At the PBEsol level, tetragonal RhPt3 (space group P4/mmm, No. 123) shows an average DOS within approximately ±0.2 eV of the Fermi level of 1.798 states/eV per atom, a mean magnitude of the group velocity on the Fermi surface of 3.420 10⁵ m/s, a direction-averaged Drude plasma frequency of 7.795 eV, a free-carrier plasma energy in the ab plane of 7.985 eV, a Drude ħω_p (c-axis component) of 7.402 eV and a direction-averaged ρλ of 3.734 10⁻¹⁶ Ω m².

At the r²SCAN level, orthorhombic Ba2GeSe4 (space group Ama2, No. 40) ((001) biaxial strain, ε = -1.6%) shows a lowest optical phonon frequency at Γ (imaginary shown as negative) of 33.14 cm⁻¹, a mean high-frequency relative permittivity of 5.351 and a direction-averaged n(0) of 2.313.

At the PBEsol level, monoclinic Cd3In3P3Se2S (space group Cm, No. 8) (at a pressure of 1 GPa) (remark: without LO-TO splitting) shows a highest-frequency Γ mode without LO–TO splitting of 346 cm⁻¹.

At the optB86b-vdW level, monoclinic AgInTe2O8 (space group C2/m, No. 12) shows a calculated minimum direct band gap of 0.549 eV.

At the PBEsol level, tetragonal Gd2BiO2 (space group I4/mmm, No. 139) (under uniaxial strain of +1% in the [001] direction) shows a calculated band gap Eg of 0.00 eV.

At the PBEsol level, tetragonal ZrCuGeSi (space group P4/nmm, No. 129) shows a c33 of 197.9 GPa, a c44 of 109.0 GPa, a ν_VRH of 0.231, a polycrystalline P-wave velocity of 6.108 km s⁻¹, a S-wave velocity of the polycrystalline material of 3.615 km s⁻¹ and a Debye temperature from elastic constants of 476.8 K.

At the r²SCAN level, BaCd2CuO4 (space group Amm2) shows a ΔHf of -1.30 eV/atom.

At the PET-OMAD-S (machine-learned potential) level, hexagonal KCdP (space group P63/mmc, No. 194) shows a lowest optical phonon frequency at Γ (imaginary shown as negative) of 46.10 cm⁻¹, a mean κ_lat (T = 300 K) of 1.935 W/(m·K), an in-plane (⊥ c) lattice thermal conductivity at room temperature of 2.479 W/(m·K), a c-axis lattice thermal conductivity at room temperature of 0.846 W/(m·K) and an orientation-averaged phonon thermal conductivity at room temperature for isotopically pure material of 1.961 W/(m·K).

At the r²SCAN level, orthorhombic KAu2PSe4 (space group I222, No. 23) (at a pressure of 1.5 GPa) shows a lowest optical phonon frequency at Γ (imaginary shown as negative) of 19.07 cm⁻¹.

According to PET-OMat-S (machine-learned potential), Y2Ga2AlN5 (space group R3m) has an average volume per atom of 14.1 Å3/atom.

According to PET-MAD-S 1.6 (machine-learned potential), Mg4LaAl3 (space group P4/mmm) (remark: without LO-TO splitting) has a highest-frequency Γ mode without LO–TO splitting of 399 cm⁻¹.

In experiments on ZrB2 (P6/mmm), the C33 is 436.1 GPa (single crystal, 300 K), the C44 is 247.5 GPa (single crystal, 300 K), the Poisson's ratio is 0.15 (hexagonal) and the Debye temperature is 585 K. At the PBEsol level, AlB2-type ZrB2 (space group P6/mmm, No. 191) shows a c33 of 455.8 GPa, a c44 of 265.2 GPa, a ν_VRH of 0.134, a polycrystalline P-wave velocity of 9.635 km s⁻¹, a S-wave velocity of the polycrystalline material of 6.265 km s⁻¹ and a Debye temperature from elastic constants of 946.6 K.

At the r²SCAN level, trigonal Zn6S3Se2Te (space group P3m1, No. 156) shows a ρ of 4.855 g/cc, a mean nearest-neighbour distance of 2.389 Å, a lattice parameter a of 3.959 Å, a c-axis length of 19.50 Å and a mean distance between the zinc site and the 4 closest atoms of 2.432 Å.

At the PBEsol level, CrCu5 (space group Cmmm) (remark: doubtful: it relaxed to a cell whose proportions differ from the given one's by over 8%) shows a magnetization M of 0.00 μ_B/atom.

At the GFN1-xTB (tight binding) level, tetragonal ordered GaP0.8As0.2 (space group I-4m2, No. 119) shows a G_Hill of 37.44 GPa, a VRH-averaged elastic modulus E of 94.60 GPa, a c11 of 123.0 GPa, a c12 of 28.04 GPa, a c13 of 49.00 GPa and a c33 of 101.6 GPa.

According to WC, TaV2N (space group C2/m) has an average DOS within approximately ±0.2 eV of the Fermi level of 0.606 states/eV per atom and a mean magnitude of the group velocity on the Fermi surface of 3.089 10⁵ m/s.

According to HSE06+BSE, KNaTa2O6 (space group Fm-3m) (-4.5% biaxial strain in the (001) plane, other dimensions held) has a binding energy of the lowest zero-momentum exciton of 0.457 eV and a refractive index n at 589 nm with electron-hole interaction of 2.266.

According to PBEsol, tetragonal MgLu3Y2 (space group P4/mmm, No. 123) (at the lattice parameters of MgLa3Y2) (remark: without LO-TO splitting) has a highest-frequency Γ mode without LO–TO splitting of 166 cm⁻¹.

At the PBEsol level, orthorhombic K4Na2Li2TeSe3 (space group Fmm2, No. 42) shows a G_Hill of 11.96 GPa, a VRH-averaged elastic modulus E of 30.46 GPa, a frequency of the highest optical mode at Γ in the computed cell of 306.8 cm⁻¹, a ΔH_mix relative to K2NaLiTe2 (P-4m2) and K2NaLiSe2 (P-4m2) of 8.658 meV per atom, a ν_VRH of 0.273 and a polycrystalline P-wave velocity of 3.635 km s⁻¹.

According to BEEF-vdW, monoclinic NbVAu2Al2 (space group C2/m, No. 12) has an average volume per atom of 16.5 Å3/atom.

At the TM level, tetragonal MgZnPb2As4 (space group I-4, No. 82) shows a calculated band gap Eg of 0.00 eV.

According to PBEsol, trigonal ScInW2O8 (space group P-3m1, No. 164) has a lowest optical phonon frequency at Γ (imaginary shown as negative) of 14.63 cm⁻¹, a mean high-frequency relative permittivity of 3.657, a direction-averaged n(0) of 1.912 and a Δn (ne − no) of -0.087.

According to vdW-DF-cx, tetragonal SrCuO2 has an average volume per atom of 13.2 Å3/atom.

According to BLYP, cubic CrAg3S4 (space group P-43m, No. 215) (remark: doubtful: it includes the strain energy of another functional's geometry) has a ΔHf of -0.27 eV/atom.

Experimentally, NaF (Fm-3m) has a volume of 12.49 Å³/atom (341 K, diffraction). At the SCAN+rVV10 level, rock-salt NaF (space group Fm-3m, No. 225) shows an average volume per atom of 11.7 Å3/atom.

According to WC, orthorhombic Cs2Rb2AuIBr2 (space group Cmmm, No. 65) has a calculated band gap Eg of 3.48 eV.

According to SevenNet-l3i5 (machine-learned potential), monoclinic Cu2HgSiSeTe3 (space group Cm, No. 8) has a ΔHf of -0.16 eV/atom.

At the PBEsol level, monoclinic AgAuSnO2 (space group C2/c, No. 15) (remark: doubtful) shows a mean high-frequency relative permittivity of 10.40 and a direction-averaged n(0) of 3.225.

According to HISS, tetragonal SrGe3Si (space group I4mm, No. 107) has a calculated band gap Eg of 0.00 eV.

In the lab, CoFe (Pm-3m) shows a saturation moment per atom of 2.4 μB (nearly complete atomic order). According to HSE06, rhombohedral CoFe (space group R-3m, No. 166) has a magnetization M of 2.49 μ_B/atom.

According to r²SCAN, monoclinic Ba2CuAgCd2S5 (space group Cm, No. 8) ((001) biaxial strain, ε = +1.5%) has an average volume per atom of 24.2 Å3/atom.

According to RPA@r2SCAN, AgAlS2 (space group R-3m) has a ΔHf of -0.98 eV/atom.